First-principles data

Q: What does r2SCAN meta-GGA give for TlAcS₄ (space group No. 125)?
A: The calculated bandgap energy is 1.69 eV.

Task: estimate the HSE06 hybrid DFT result for Cu2ZnGeSe4 (space group I-4).
Answer: calculated bandgap energy 1.16 eV
In experiments on it, the band gap is 1.38 eV (powder, diffuse reflectance).

Task: estimate the r2SCAN+rVV10 result for 2H-LiNbSe₂.
Answer: calculated bandgap energy 0.73 eV

Q: What does HSE06 with spin-orbit coupling give for SrS₂ (strontium disulfide) (space group No. 140)?
A: The calculated bandgap energy is 2.34 eV.
When SrS2 (C2/c) is measured, the band gap is 2.47 eV (nanostructure, diffuse reflectance).

Q: What does HSE06 hybrid DFT give for NaTlPbO₂ (space group No. 11)?
A: The calculated bandgap energy is 1.96 eV.

Task: estimate the HSE06 hybrid DFT result for TlAlSi2S6 (space group P1).
Answer: calculated bandgap energy 4.20 eV

Task: estimate the HSE06 hybrid DFT result for Tl2Au4S3 (space group Pmmn).
Answer: calculated bandgap energy 1.68 eV
Measurements on Tl2Au4S3 (phase not stated) find a band gap of 1.63 eV (direct).

Task: estimate the r2SCAN+rVV10 result for CrPSe₃ (space group No. 148).
Answer: calculated bandgap energy 0.00 eV